r2SCAN+rVV10 run on GeNbCl₅F₃ (space group P1̄, #2) finished: cell volume per atom = 24.0 Å3/atom
r2SCAN meta-GGA run on GaAl₂SI₅ (space group P1̄, #2) finished: magnetic moment per atom = 0.00 μB/atom
r2SCAN+U run on columbite-type magnesium metavanadate finished: magnetic moment per atom = 0.00 μB/atom
r2SCAN meta-GGA run on Sn₅Sb₆ (space group R3̄m, #166) finished: density = 6.75 g/cm^3, E_compound − E_competing phases = 33 meV atom⁻¹, atomisation energy per atom = 2.85 eV atom⁻¹, N(EF) = 0.37 per eV per atom
r2SCAN meta-GGA run on Ca₃La₄Si₄S₅ (space group R3̄m, #166) finished: bulk modulus = 72 GPa
r2SCAN meta-GGA run on MgB₄ (magnesium tetraboride) (space group Pnma, #62) finished: magnetic moment per atom = 0.00 μB/atom
linear response in r2SCAN run on Y3C2Cl2 (space group R-3m), spin-orbit: if heavy finished: total EPC strength = 0.33
r2SCAN meta-GGA run on AuBS₂(001) slab (space group I4̄2d, #122) (remark: perhaps lowered by a distortion) finished: surface energy per unit area = 0.16 J/m2
r2SCAN meta-GGA run on vanadium dioxide(M) finished: cell volume per atom = 9.7 Å3/atom [experimental value: volume = 9.84 Å³/atom (diffraction)]
DFT (PBEsol) run on Na₃C₆S (space group Immm, #71) finished: cell volume per atom = 12.7 Å3/atom
HSE06 hybrid DFT run on LiGa₇N₇H (space group P3m1, #156) finished: ΔHf = -0.49 eV atom⁻¹
DD-r2SCANH with spin-orbit coupling run on BeGaNS (space group P3m1, #156) finished: computed band-gap energy = 1.95 eV
r2SCAN+rVV10 run on Ba6SrBi3F8 (space group P4/mmm), (101) surface finished: surface energy per unit area = 0.67 J/m2
phonons at Γ and the response to a field (r2SCAN+rVV10) run on TlInSe₂ (thallium indium diselenide) (space group R3̄m, #166), temperature: 600, bands: hse06, carriers: electrons, doping: 19 finished: zero-frequency dielectric constant ε(0) given to AMSET = 34.9, ħω_po = 18 meV
r2SCAN meta-GGA run on MgB₂O₄ (magnesium metaborate) (space group I4̄, #82), (110) surface plane (remark: may be polar) finished: surface energy per unit area = 1.89 J/m2
r2SCAN+rVV10 run on W₄Mo₃Te₆S₈ (space group P3̄, #147) finished: magnetic moment per atom = 0.00 μB/atom